Simulation summary

MgMoN2 (P63/mmc, #194), -4.5% equibiaxial strain in (10-10)
functional: HSE06
calculated band-gap energy: 1.18 eV

Ta4Si2CN (P-3m1, #164)
functional: TPSS
calculated band-gap energy: 0.00 eV

ordered Mg0.5Zn0.5S0.75Te0.25 (Amm2, #38), under 1 GPa pressure
functional: r²SCAN
calculated band-gap energy: 1.60 eV

Ag2SnSTe2 (P3m1, #156)
functional: r²SCAN
calculated band-gap energy: 0.00 eV

Y2SiSe (P4/mmm, #123)
functional: optB88-vdW
calculated band-gap energy: 0.00 eV

delta-AuSn (P63/mmc, #194), +2.4% equibiaxial strain in (0001), other strain components zero
functional: HSE06
calculated band-gap energy: 0.00 eV
experiment: unstrained AuSn (B8_1, P63/mmc): band gap = 0 eV (a metal, no gap)

Hg2SiTe4 (I-42m, #121)
functional: LDA
calculated band-gap energy: 0.97 eV

ZnTe (F-43m), -1.2% uniaxial strain along [110]
functional: r²SCAN
calculated band-gap energy: 1.77 eV
experiment: unstrained ZnTe (F-43m): band gap = 2.26 eV

Ga5AlP6 (C222, #21)
functional: WC
calculated band-gap energy: 1.50 eV

PbWO5 (Cm)
functional: r2SCAN+rVV10
calculated band-gap energy: 0.85 eV

ordered Mg0.2Zn0.8S0.2Se0.8 (I-4m2, #119), -2% [001] uniaxial strain
functional: DD-r2SCANH
calculated band-gap energy: 3.19 eV

LuYInGa (P4mm, #99)
functional: WC+SOC
calculated band-gap energy: 0.00 eV

CsK2Bi (Fm-3m)
functional: HSEsol
calculated band-gap energy: 0.85 eV

SrMgAsO4F (C2/c, #15), cell parameters taken from CaMgAsO4F
functional: HSE06
calculated band-gap energy: 6.56 eV

Bi2GeO5 (Cmc21, #36), +0.75% equibiaxial strain in (100)
functional: HSE12s
calculated band-gap energy: 3.88 eV
experiment: Bi2GeO5 (orthorhombic, Cmc21): optical gap = 3.35 eV (powder, nanostructure, from absorption edge near 370 nm, nanosheet microflowers, UV-vis diffuse reflectance)

Ba2Sr2ZnAu (P-4m2, #115)
functional: HSE06
calculated band-gap energy: 0.00 eV

ordered Ge0.125Si0.875 (P-4m2, #115), -3% [001] uniaxial strain
functional: GGA-PBEsol
remark: doubtful: the gap is so narrow that the bands may be crossed or inverted
calculated band-gap energy: 0.02 eV

ScPdSn (F-43m, #216), cell parameters taken from ScNiSn
functional: mBEEF
calculated band-gap energy: 0.00 eV

Hf3TiRu2Pt2Sb4 (C2)
functional: LDA
calculated band-gap energy: 0.98 eV

TiSSe (P63mc, #186)
functional: HSE06+D3(BJ)
remark: doubtful
calculated band-gap energy: 0.26 eV

Sr2PtO4 (Cmmm, #65), cell parameters taken from Ca2PtO4
functional: GW (G₀W₀@HSE06)
calculated band-gap energy: 3.32 eV

BaScSiF (P4/nmm, #129), +1.5% equibiaxial strain in (100)
functional: optB88-vdW
calculated band-gap energy: 0.53 eV

HgSb2Se2Cl2 (C2/m, #12)
functional: HSE06
calculated band-gap energy: 1.28 eV

K4Pd2S3O3 (Cm)
functional: DD-RSH-CAM
calculated band-gap energy: 2.00 eV